With r²SCAN, we obtain for V3Mg2N5 in P-1, No. 2 (spin-paired calculation) a formation enthalpy of -1.13 eV atom⁻¹.
With GGA-PBE, we obtain for CoMnTe in F-43m a formation enthalpy of -0.04 eV atom⁻¹.
Calculations on ScAuF6 in Cmcm, No. 63 with r2SCAN+rVV10 yield a formation enthalpy of -2.67 eV atom⁻¹.
With r²SCAN, we obtain for Al6Ca2Na in P-3m1, No. 164 a formation enthalpy of -0.23 eV atom⁻¹.
Calculations on RbGd2AuO5 in P4/mbm with GGA-PBE yield a formation enthalpy of -2.20 eV atom⁻¹.
With r²SCAN, we obtain for Al3Ru4W in Im-3m, No. 229 a formation enthalpy of -0.62 eV atom⁻¹.
Calculations on CoCs3F6 in I4/m, No. 87 with r2SCAN+U yield a formation enthalpy of -2.73 eV atom⁻¹.
With r²SCAN, we obtain for W2SrP2 in I4/mmm, No. 139 a formation enthalpy of -0.54 eV atom⁻¹.
Calculations on Mo2RbCs3O8 in P-3m1, No. 164 with HSE yield a formation enthalpy of -2.12 eV atom⁻¹.
Calculations on Fe8V4Y in I4/mmm, No. 139 with r²SCAN yield a formation enthalpy of -0.04 eV atom⁻¹.
With GGA-PBE, we obtain for trirutile-type V2LiF6 a formation enthalpy of -2.81 eV atom⁻¹.
With HSE, we obtain for Be3H4Cl2 in P1, No. 1 a formation enthalpy of -0.52 eV atom⁻¹.
Calculations on Sn2PbF6 in P1, No. 1 with r2SCAN+rVV10 yield a formation enthalpy of -2.47 eV atom⁻¹.
Calculations on CsCdF3 in Pm-3m with HSEsol yield a formation enthalpy of -2.58 eV atom⁻¹.
With r²SCAN, we obtain for Al2Mn6ScGe4 in P6/mmm, No. 191 a formation enthalpy of -0.23 eV atom⁻¹.
With r²SCAN, we obtain for CrFeMgO4 in P4_122, No. 91 a formation enthalpy of -2.37 eV atom⁻¹.
Calculations on TlV(SO4)2 in C2/m with r²SCAN yield a formation enthalpy of -1.71 eV atom⁻¹.
With r²SCAN, we obtain for Tc2AgLaO6 in Pmma, No. 51 a formation enthalpy of -1.98 eV atom⁻¹.
Calculations on Lu2BiO2 in I4/mmm with r²SCAN yield a formation enthalpy of -2.87 eV atom⁻¹.
With vdW-DF-cx, we obtain for Bi2Ge2Te5 in P3m1, No. 156 a formation enthalpy of -0.15 eV atom⁻¹. Measurements on Bi2Ge2Te5 (P-3m1) find a formation enthalpy of -210 kJ/mol (powder, 298 K, EMF of concentration cells).
Calculations on BiZnSrH in P3m1, No. 156 with r²SCAN yield a formation enthalpy of -0.63 eV atom⁻¹.
Calculations on OsCrBiKO6 in R3, No. 146 with r2SCAN+U yield a formation enthalpy of -1.65 eV atom⁻¹.
Calculations on NbBa2TlO6 in Fm-3m, No. 225 with GGA-PBE yield a formation enthalpy of -2.33 eV atom⁻¹.
With HSE06+D3, we obtain for strontium iodate in P3, No. 143 a formation enthalpy of -1.02 eV atom⁻¹. In the lab, Sr(IO3)2 (triclinic, P-1) shows a formation enthalpy of -1060 kJ/mol.
Calculations on FePO4 in P6422 with r²SCAN yield a formation enthalpy of -2.08 eV atom⁻¹. When FePO4 (heterosite, Pnma) is measured, the formation enthalpy is -299.6 kcal/mol.
With r2SCAN+rVV10, we obtain for RhLiK2Br6 in P-3m1, No. 164 a formation enthalpy of -1.36 eV atom⁻¹.
Calculations on Be4ZrY2S in R-3m, No. 166 with r²SCAN yield a formation enthalpy of -0.72 eV atom⁻¹.
With r²SCAN, we obtain for Ag3AsSe4 in I-43m, No. 217 a formation enthalpy of 0.02 eV atom⁻¹.
Calculations on Ca2PdPt2Be in Pbcm with r²SCAN yield a formation enthalpy of -0.84 eV atom⁻¹.
With r²SCAN, we obtain for Pt4PdLi4O12 in C2/c, No. 15 a formation enthalpy of -1.11 eV atom⁻¹.
Calculations on LaB2C2 in I4/mcm with GGA-PBE yield a formation enthalpy of -0.43 eV atom⁻¹.
With r2SCAN+rVV10, we obtain for Ac3LaTe6 in R-3c, No. 167 a formation enthalpy of -1.86 eV atom⁻¹.